1. HgMg3S2Te2 (R3m, no. 160): r2SCAN meta-GGA theoretical smallest direct gap 0.739 eV
2. LaInS2 (R-3m, no. 166): r2SCAN meta-GGA theoretical smallest direct gap 2.316 eV
3. KHgBiBr3Cl3 (P1, no. 1): AM05 theoretical smallest direct gap 3.040 eV
4. SrSc2O4 (Ama2): DD-r2SCANH theoretical smallest direct gap 6.494 eV
5. LaBN2 (R-3m, no. 166): HSE06 hybrid DFT theoretical smallest direct gap 4.232 eV
6. Pb5Se3Te2 (Immm, no. 71): HSE06 hybrid DFT theoretical smallest direct gap 0.830 eV
7. Al6P2AsSb3 (P3m1): GW (G0W0@r2SCAN) theoretical smallest direct gap 1.384 eV
8. PdP2O6 (Pmna), +1.5% uniaxial strain along [100]: HSE06 hybrid DFT theoretical smallest direct gap 4.013 eV, strain energy per atom 1.186 meV atom⁻¹, σ_uniaxial (tensile > 0) 1.823 GPa
9. HfTiRuPtSb2 (Cc, no. 9): r2SCAN meta-GGA theoretical smallest direct gap 1.165 eV
10. CaSnO3 (C2/m, no. 12): HSE06 hybrid DFT theoretical smallest direct gap 4.008 eV
11. HgAs2S4 (C2/m, no. 12): LMBJ theoretical smallest direct gap 2.127 eV
12. PbHfO3 (R-3, no. 148): DD-RSH-CAM theoretical smallest direct gap 5.738 eV [experimental value: PbHfO3 (perovskite, Pbam): band gap = 3.4 eV (optical measurement)]
13. RbCuTe (P-6m2), on the lattice of KCuTe: CAM-B3LYP theoretical smallest direct gap 4.543 eV
14. GaBrI2 (C2/m, no. 12), under 1.5 GPa: HSE06+D3 theoretical smallest direct gap 3.394 eV
15. MgCa2F6 (P-31m), +3% uniaxial strain along [0001]: HSE06 hybrid DFT theoretical smallest direct gap 9.122 eV
16. AlIn3Se8 (Cm, no. 8): HSE06+D3(BJ) theoretical smallest direct gap 1.095 eV